Computed values

Task: estimate the HSE06 result for Pd substituting for Sn in SnS2 (I41/amd) (1 in 8) (remark: doubtful: it includes the strain energy of another functional's geometry).
Answer: substitutional energy 0.58 eV

Task: estimate the r2SCAN result for La3CSb(10-10) surface (P63/mmc, No. 194) (6.0 Å thick layer).
Answer: density of states N(E) averaged over approximately EF ± 0.2 eV 1.075 states/eV per atom

Task: estimate the r2SCAN result for SnGe3 (Cmcm, No. 63).
Answer: a 8.357 Å, b lattice parameter 11.84 Å and c lattice constant 4.170 Å

Measurements on In0.25Ga0.75N (alloy, wurtzite, P63mc) find a band gap of 2.71 eV (film, spectroscopic ellipsometry).
Task: estimate the HSE06 result for famatinite-type InGa3N4(100) surface (6.9 Å thick layer).
Answer: calculated E_gap 0.86 eV

Q: What does r2SCAN give for CoIrPt4Al8 (C2/m, No. 12)?
A: The avg. distance from Co to its 14 NNs is 2.734 Å and the avg. distance from Ir to its 14 NNs is 2.763 Å.

Q: What does SCAN+rVV10 give for MnPtSe3S (Pm, No. 6) (remark: doubtful: the cell isn't fully relaxed)?
A: The magnetic moment per atom is 0.50 Bohr magnetons per atom.

Task: estimate the r2SCAN result for an In_Ag center (site 3 of 3) in Ag3Cu3Al (R3m, No. 160) (on 1 of 12 sublattice sites).
Answer: substitutional energy -0.21 eV

Q: What does HSE06 give for Co2PtNi3(010) surface (Amm2, No. 38) (6.4 Å thick layer) (remark: doubtful: it includes the strain energy of another functional's geometry)?
A: The surface formation energy is 1.70 J/m2.

Q: What does HSE06 give for Ge3PO4F3 (P1)?
A: The calculated maximum bandgap in the neighbourhood of the Fermi energy is 5.399 eV, the calculated ε(lowest unoccupied) − ε(highest occupied) is 5.399 eV, the VRH shear modulus G is 7.55 GPa, the modulus of elasticity (Hill average) is 17.73 GPa and the Poisson's ratio (Voigt–Reuss–Hill average) is 0.175.

In the lab, Au (fcc, Fm-3m) shows a work function of 5.22 eV (single crystal, (100) face).
Task: estimate the HISS+SOC result for the (100) face of Au (gold) (C2/m, No. 12) (8.9 Å thick layer).
Answer: work function φ 5.19 eV

Task: estimate the HSE06 result for the (100) surface of YCu4Zn2 (I4/mmm) (12.7 Å film) (remark: doubtful: it includes the strain energy of another functional's geometry).
Answer: surface formation energy 1.35 J/m2

Q: What does PBEsol give for NaFeH3 (P63/mmc, No. 194)?
A: The bulk modulus B is 38 GPa.

Task: estimate the vdW-DF2 result for a V_Br⁰ center (3-fold site) in Cs3Li2Br5 (Imm2, No. 44) (30-atom cell, chemical potentials of the pure elements) (remark: doubtful: it includes the strain energy of another functional's geometry).
Answer: formation energy 4.54 eV

Q: What does HSE06 give for a neutral S-on-Te antisite (site 1 of 6) in Cd5Zn2STe6 (P1) (28-atom cell)?
A: The calculated maximum bandgap in the neighbourhood of the Fermi energy is 1.490 eV and the calculated ε(lowest unoccupied) − ε(highest occupied) is 1.490 eV.

Task: estimate the HSE06 result for BaMg2PtAu (Fmm2, No. 42).
Answer: V/N 24.2 Å3/atom

Task: estimate the vdW-DF-cx result for Fe2CoPd3(101) surface (P4/mmm, No. 123) (10.3 Å thick layer).
Answer: calculated E_gap 0.00 eV

Task: estimate the LDA result for CuAuAg7 (P312, No. 149).
Answer: density of states N(E) averaged over approximately EF ± 0.4 eV 0.258 states/eV per atom

Task: estimate the rev-vdW-DF2 result for the (100) surface of CoPt3Ni2 (C2/m) (6.5 Å film).
Answer: density of states N(E) averaged over approximately EF ± 0.2 eV 1.543 states/eV per atom, spin polarization near EF -65.15 % and maximum atom-resolved spin moment 2.008 μB

Task: estimate the HSE06 result for a (110)-oriented slab of PtHg (≈8 Å thick, Hg → Ag substitution at the outermost Hg sites).
Answer: density of states N(E) averaged over approximately EF ± 0.2 eV 0.368 states/eV per atom

Q: What does PET-OMat-S (machine-learned potential) give for Nb5Cr4Fe (P4/mmm, No. 123)?
A: The C44 is 31.20 GPa, the Poisson's ratio (Voigt–Reuss–Hill average) is 0.381, the longitudinal sound velocity vl (polycrystalline) is 5.632 km/s, the transverse acoustic velocity vT in polycrystalline form is 2.472 km/s and the Debye temperature derived from elastic moduli is 338.2 K.

Experiment gives Ca2Nb2O7 (phase not stated) a band gap of 4.3 eV (powder).
Q: What does HSE06 give for cubic pyrochlore calcium pyroniobate?
A: The calculated maximum bandgap in the neighbourhood of the Fermi energy is 2.929 eV and the calculated ε(lowest unoccupied) − ε(highest occupied) is 2.929 eV.

Q: What does r2SCAN give for a neutral O vacancy in Y3CuO (Cmcm) (30-atom cell)?
A: The density of states N(E) averaged over approximately EF ± 0.4 eV is 0.804 states/eV per atom.

Q: What does HSE06 give for a V_Nb⁰ center in NbRhAu (I4mm, No. 107) (supercell size: 27 atoms)?
A: The density of states N(E) averaged over approximately EF ± 0.4 eV is 0.322 states/eV per atom.

Q: What does HSE06 give for LiCdInTeSe2 (P1, No. 1)?
A: The VRH shear modulus G is 14.63 GPa, the modulus of elasticity (Hill average) is 38.29 GPa, the energy relative to the composition-weighted average of LiCdInSe3 and LiCdInTe3 in their Cm forms is 1.461 meV/atom, the Poisson's ratio (Voigt–Reuss–Hill average) is 0.309, the longitudinal sound velocity vl (polycrystalline) is 3.278 km/s and the transverse acoustic velocity vT in polycrystalline form is 1.724 km/s.

Q: What does r2SCAN give for BaSr3Zn2 (C2/m)?
A: The V/N is 42.6 Å3/atom.

Q: What does rVV10 give for ScSbSe2Te (Cm, No. 8)?
A: The V/N is 28.5 Å3/atom.

Task: estimate the PBEsol result for MnCo6P4 (P-6m2, No. 187).
Answer: bulk modulus B 242 GPa

Task: estimate the LDA result for CaVGe3(10-10) surface (P63/mmc, No. 194) (5.3 Å thick layer) (remark: doubtful: it includes the strain energy of another functional's geometry).
Answer: surface formation energy 1.20 J/m2

Q: What does r2SCAN give for Ag2MnCr2S6(010) surface (C2/m, No. 12) (10.2 Å thick layer)?
A: The valence band maximum below the vacuum level is 5.43 eV.

Experimentally, Co3Sn2S2 (R-3m) has a = 5.367, c = 13.17 Å (powder XRD).
Q: What does r2SCAN give for Co3Sn2S2 (R-3m)?
A: The a is 5.361 Å and the c lattice constant is 13.02 Å.

Task: estimate the OFR2 result for a V_Au⁰ center in NbAu2 (I4/mmm, No. 139) (supercell size: 27 atoms).
Answer: density of states N(E) averaged over approximately EF ± 0.4 eV 0.734 states/eV per atom

Q: What does r2SCAN give for an Al_Ga center in Ir2InGa (P4/mmm, No. 123) (on 1 of 8 sublattice sites)?
A: The a is 2.988 Å, the c lattice constant is 6.846 Å, the mean dopant–neighbour distance over the 8 closest atoms is 2.600 Å and the relative change in volume per atom is -0.154 %.